Simulation summary

Crystal & Space group & System & measured & Method & Remark & Result \\
\hline
Ba$_{2}$In$_{2}$Se$_{5}$ (barium indium selenide) & Pbca & - & volume = 30.57 Å³/atom (diffraction) & GGA-PBEsol & - & volume 30 Å³/atom \\
CaTaO2N & Pmc21 & on the r2SCAN structure & CaTaO2N (perovskite, Pnma): optical gap = 2.4 eV (powder, 298 K, diffuse reflectance onset) & G0W0 from PBE & - & computed least direct gap 2.81 eV \\
LiNb$_{3}$O$_{8}$ (lithium niobium oxide) & P2$_{1}$/c & - & - & r²SCAN & of the electrons alone, at long wavelengths & refractive index 2.27; birefringence 0.105 \\
half-Heusler SnNiTi & - & - & Debye temperature = 417 K (calorimetric, low-temperature specific heat) & revPBE+D3 & - & longitudinal speed of sound 5.70 km/s; transverse speed of sound 3.21 km/s; Debye temperature 415 K \\
type-I clathrate Cu$_{3}$Ba$_{4}$Ge$_{20}$ & - & - & - & LDA & - & formation energy -0.3 eV/atom \\
tetragonal PtS & - & structure relaxed at the r²SCAN level & optical gap = 0.8 eV (300 K, direct) & GLLB-SC & - & computed band gap 1.1 eV \\
garnet-type Al$_{2}$Co$_{3}$Si$_{3}$O$_{12}$ & - & - & - & optB86b-vdW & in its own antiferromagnetic order & magnetic moment 0.0 μB/atom \\
tarapacaite (CrK$_{2}$O$_{4}$) & - & - & a = 5.92 Å (oP28, on the paper's own axes) & r²SCAN & - & lattice constant a 7.633 Å; lattice constant b 5.860 Å; lattice constant c 10.346 Å \\
In2BP3O12 & P63/m & - & - & GGA-PBE & - & formation energy -2.1 eV/atom \\
C15 Ir$_{2}$Gd & - & - & net moment = 2.33 μB/atom (roughly, by magnetic measurements) & HSE06+D3 & - & magnetic moment 2.4 μB/atom \\
ErSi (erbium silicide) & Cmcm & - & volume = 20.52 Å³/atom (diffraction) & rev-vdW-DF2 & - & volume 21 Å³/atom \\
B2 AlNi & - & - & volume = 11.96 Å³/atom (diffraction) & r²SCAN-L & - & volume 12 Å³/atom \\
A15 Cr$_{3}$Si & - & - & volume = 11.81 Å³/atom (diffraction) & r²SCAN & - & volume 11 Å³/atom \\
FeOCl & Pmmn & - & bulk modulus = 45 GPa (FeOCl type, 6 K, XRD equation of state) & vdW-DF2, under hydrostatic pressure & - & bulk modulus 28 GPa \\
Heusler AlHfPd$_{2}$ & - & - & Debye temperature = 182 K (polycrystal, calorimetric, T³ term of the low-temperature heat capacity) & revTPSS & - & longitudinal speed of sound 4.41 km/s; transverse speed of sound 1.57 km/s; Debye temperature 210 K \\
Tl$_{4}$Nb$_{2}$S$_{11}$ (thallium niobium sulfide) & P$\bar{1}$ & - & volume = 25.44 Å³/atom (diffraction) & SCAN & - & volume 26 Å³/atom \\
Co-Ga compound CoGa$_{3}$ & P4$_{2}$/mnm & - & a = 6.242, c = 6.441 Å (powder X-ray diffraction with Si internal standard) & revTPSS & - & lattice constant a 6.164 Å; lattice constant c 6.331 Å \\
beta-ThSi$_{2}$ & - & - & formation enthalpy = -174.1 kJ/mol (hexagonal, 298 K) & SCAN & - & formation energy -0.6 eV/atom \\
NiWO4 & P2/c & - & static permittivity = 13.6 (298 K, eps22, at 5-500 kHz) & r²SCAN, with HSE06's ε∞ & - & static dielectric constant 15 \\
KLuW$_{2}$O$_{8}$ (potassium lutetium tungsten oxide) & C2/c & - & - & SCAN & without LO-TO splitting & highest zone-center phonon 954 cm-1 \\
Re$_{3}$B (rhenium boride) & Cmcm & - & - & HSE06+D3 & - & formation energy -0.3 eV/atom \\
CoBr$_{2}$ (cobalt bromide) & P$\bar{3}$m1 & - & - & r²SCAN & - & volume 26 Å³/atom \\
BaPdI$_{4}$O$_{12}$ & P1 & - & band gap = 1.97 eV (UV-vis diffuse reflectance) & LDA & - & computed band gap 1.8 eV \\
K4Ge(P2S6)2 & C2/c & on the r2SCAN+rVV10 structure & - & CAM-B3LYP & - & computed least direct gap 6.02 eV \\
TiB (titanium boride) & Pnma & - & a = 6.12, b = 3.06, c = 4.56 Å (diffraction, on the paper's own axes) & vdW-DF-cx & - & lattice constant a 6.078 Å; lattice constant b 3.043 Å; lattice constant c 4.534 Å \\
InPS4 & I-4 & - & - & LAK & - & formation energy -0.5 eV/atom \\
CdNa$_{2}$Ge$_{2}$S$_{6}$ & Cc & structure relaxed at the r²SCAN level & - & LC-ωPBE & - & computed least direct gap 8.48 eV \\
rock-salt NaBr & - & - & zone-centre TO phonon = 133 cm⁻¹ (table mostly at 300 K) & HSEsol & - & TO phonon at Γ 137 cm⁻¹ \\
spinel Cr$_{2}$FeO$_{4}$ & - & - & shear modulus = 104.9 GPa (chromite, spinel, single crystal, 298 K), C11 = 322.5 GPa (chromite, single crystal, 298 K), C12 = 144 GPa (chromite, spinel, single crystal, 298 K) & vdW-DF2 & - & isotropic shear modulus 58.9 GPa; isotropic Young's modulus 157 GPa; isotropic Poisson's ratio 0.333; elastic constant C11 203 GPa; elastic constant C12 134 GPa; elastic constant C13 134 GPa \\
full-Heusler MnRu$_{2}$Ge & - & - & - & OFR2 & - & formation energy -0.3 eV/atom \\
C-type Y$_{2}$O$_{3}$ & - & - & shear modulus = 65 GPa, Young's modulus = 181.1 GPa (polycrystal, 293 K), Poisson's ratio = 0.299 (polycrystal, 99.7% dense, ultrasonic), C11 = 233 GPa (cubic, single crystal, 298 K), C12 = 112.4 GPa (single crystal, 295 K, Brillouin spectroscopy) & B3LYP & - & isotropic shear modulus 67.4 GPa; isotropic Young's modulus 175 GPa; isotropic Poisson's ratio 0.296; elastic constant C11 219 GPa; elastic constant C12 104 GPa; elastic constant C13 104 GPa \\
Lu$_{2}$O$_{3}$ (lutetium oxide) & Ia$\bar{3}$ & - & a = 10.391 Å & RPBE & - & lattice constant a 10.540 Å \\